r²SCAN+rVV10 predicts that the (0001) surface of Sb3Te2 (R-3m) has a specific surface energy of 0.27 J m-2.
r2SCAN meta-GGA predicts that SrY<sub>4</sub>O<sub>6</sub> (Cmcm) has a modulus of rigidity (G) of 67 GPa and an elastic modulus of 172 GPa.
In experiments on Ca3VN3 (Cmcm), the volume is 16.02 Å³/atom (diffraction). r²SCAN+rVV10 predicts that Ca<sub>3</sub>VN<sub>3</sub> (Cmcm) has a volume per atom of 15.7 Å³/atom.
r²SCAN+U+rVV10 gives MnNbCl<sub>6</sub> (P-31c) (remark: the magnetic order is undecided) a largest atom-resolved magnetic moment of 4.48 μB, a volume magnetization μ<sub>0M</sub> of 0.35 T and a min(E<sub>non</sub>-FM) − E<sub>FM</sub> of 0.0 meV per magnetic atom.